MgCo6P4 (P-6m2): calculated and measured properties

### Lattice constant c
| source | value | notes |
|---|---|---|
| DFT (PBEsol) | 3.327 Å | calculated |
| DFT (PBE) | 3.356 Å | calculated |
| DFT (r2SCAN) | 3.337 Å | calculated |
| expt. | 3.38 Å | diffraction |

### Lattice constant a
| source | value | notes |
|---|---|---|
| DFT (PBEsol) | 6.484 Å | calculated |
| DFT (r2SCAN) | 6.496 Å | calculated |
| DFT (PBE) | 6.563 Å | calculated |
| expt. | 6.609 Å | diffraction |

### Volume
| source | value | notes |
|---|---|---|
| LAK | 11.4 Å³/atom | calculated |
| PET-OMAD-S (machine-learned potential) | 11.01 Å³/atom | calculated |
| r2SCAN+rVV10 | 11.04 Å³/atom | calculated |
| MACE-MPA-0 (machine-learned potential) | 11.28 Å³/atom | calculated |
| vdW-DF3-opt2 | 11.21 Å³/atom | calculated |
| DFT (r2SCAN) | 11.16 Å³/atom | calculated |
| DFT (PBE) | 11.39 Å³/atom | calculated |
| DFT (PBEsol) | 11.01 Å³/atom | calculated |
| DFT (LDA) | 10.8 Å³/atom | calculated |
| PET-OMat-S (machine-learned potential) | 11.37 Å³/atom | calculated |
| hybrid DFT (HSE06) | 10.88 Å³/atom | calculated |
| expt. | 11.62 Å³/atom | diffraction |